crystal  space group  system  functional  remark  result  measured
As2 Ga1 In2 N1  Imm2  -  DFT-r2SCAN  -  density of states N(E) averaged over approximately EF ± 0.2 eV 0.038 states/eV per atom  -
Ni1 Ti2  Fm-3m  -  DFT-r2SCAN  -  density of states N(E) averaged over approximately EF ± 0.2 eV 1.576 states/eV per atom  -
Sc2AlAs3  P-6m2  -  DFT-PBEsol  -  density of states N(E) averaged over approximately EF ± 0.2 eV 0.197 states/eV per atom  -
La2CdSn  Amm2  -  DFT-r2SCAN  -  density of states N(E) averaged over approximately EF ± 0.2 eV 1.165 states/eV per atom; average Fermi velocity 1.856 10⁵ m/s  -
ordered Ge0.9Sn0.1  R3m  -  DFT (LDA)  doubtful  density of states N(E) averaged over approximately EF ± 0.2 eV 0.046 states/eV per atom  -
ordered CdS0.5Se0.5  R-3m  (0001)-plane biaxial strain: -0.8%  DFT-PBE  doubtful: the average over energy may be far from the value at the Fermi level itself, and can even change the other way  density of states N(E) averaged over approximately EF ± 0.2 eV 0.114 states/eV per atom  -
half-Heusler MgAuSn  -  ε = +2.4% along [110], all other strain components zero  PBE+D3  -  density of states N(E) averaged over approximately EF ± 0.2 eV 0.337 states/eV per atom; average Fermi velocity 10.08 10⁵ m/s; elastic strain energy 4.671 meV atom⁻¹; uniaxial stress (+ tensile, − compressive) 2.602 GPa  -
Ni1 W1  P4/mmm  (001)-plane biaxial strain: -3.6%  DFT-PBEsol  doubtful: the average over energy may be far from the value at the Fermi level itself, and can even change the other way  density of states N(E) averaged over approximately EF ± 0.2 eV 1.024 states/eV per atom  -
Al1 Ir4 Ni2 Pt1  R-3m  in the Co4PtNi2Al lattice  WC  -  density of states N(E) averaged over approximately EF ± 0.2 eV 1.037 states/eV per atom  -
C3 Ge2 Si4 Sn1  R3m  external pressure of 8 GPa  DFT-r2SCAN  -  density of states N(E) averaged over approximately EF ± 0.2 eV 0.119 states/eV per atom  -
Al2 Co1 Ru1  P4/mmm  -  SCAN  -  density of states N(E) averaged over approximately EF ± 0.2 eV 0.415 states/eV per atom; average Fermi velocity 5.180 10⁵ m/s  -
Hf3ZrN4  Pm-3m  -  DFT-r2SCAN  -  density of states N(E) averaged over approximately EF ± 0.2 eV 0.299 states/eV per atom  -
ordered Si0.5Ge0.125Sn0.375  Cm  uniaxial strain ∥ [100]: -2%  vdW-DF-cx  -  density of states N(E) averaged over approximately EF ± 0.2 eV 0.033 states/eV per atom  -
CoPd  R-3m  +0.75% uniaxial strain along [0001]  DFT-PBEsol  -  density of states N(E) averaged over approximately EF ± 0.2 eV 1.163 states/eV per atom; average Fermi velocity 3.406 10⁵ m/s; DOS spin polarization near EF -74.23 %; largest on-site spin moment 1.968 μ_B  unstrained CoPd (alloy, Fm-3m): ordered moment = 2 μB (for Co, neutron diffuse scattering)
B2 RuAl  Pm-3m  -  DFT-PBE  -  density of states N(E) averaged over approximately EF ± 0.2 eV 0.805 states/eV per atom; average Fermi velocity 5.485 10⁵ m/s; isotropically averaged Drude plasma energy 7.684 eV; ρ0λ averaged over transport directions 5.623 10⁻¹⁶ Ω m²  -
CaPd5  P6/mmm  +0.8% biaxial strain in the (0001) plane  DFT-r2SCAN  -  density of states N(E) averaged over approximately EF ± 0.2 eV 0.838 states/eV per atom; elastic strain energy 1.384 meV atom⁻¹; mean in-plane stress σ∥ (positive = tensile) 1.574 GPa  -
ordered HgSe0.5Te0.5  R-3m  -  vdW-DF  -  density of states N(E) averaged over approximately EF ± 0.2 eV 0.627 states/eV per atom; average Fermi velocity 4.652 10⁵ m/s  -
Na2 O1 Sb2 Ti2  I4/mmm  (001)-plane biaxial strain: -2.4%  DFT-PBEsol  -  density of states N(E) averaged over approximately EF ± 0.2 eV 0.528 states/eV per atom; largest on-site spin moment 0.000 μ_B  -
Al2 As1 Ga2 N3  P3m1  ε = +2% along [11-20], all other strain components zero  r²SCAN+rVV10  -  density of states N(E) averaged over approximately EF ± 0.2 eV 0.123 states/eV per atom  -
Ag6 Sn1 Zn1  Pmm2  external pressure of 2.5 GPa  DFT-r2SCAN  -  density of states N(E) averaged over approximately EF ± 0.2 eV 0.316 states/eV per atom  -
B1 C1 In1  P-6m2  -  AM05  doubtful  density of states N(E) averaged over approximately EF ± 0.2 eV 0.272 states/eV per atom  -
β-PdH  -  (001) biaxial strain, ε∥ = +1.6%, ε⊥ = 0  AM05  -  density of states N(E) averaged over approximately EF ± 0.2 eV 0.249 states/eV per atom; average Fermi velocity 7.402 10⁵ m/s  -
O6 Sn1 W1 Yb1  P4mm  external pressure of 3 GPa  DFT (LDA)  -  density of states N(E) averaged over approximately EF ± 0.2 eV 0.690 states/eV per atom  -
TiPd2Zn  P4/mmm  -  DFT-r2SCAN  doubtful: the k-mesh, or the interpolation on it, may be too coarse  density of states N(E) averaged over approximately EF ± 0.2 eV 0.772 states/eV per atom; average Fermi velocity 3.153 10⁵ m/s  -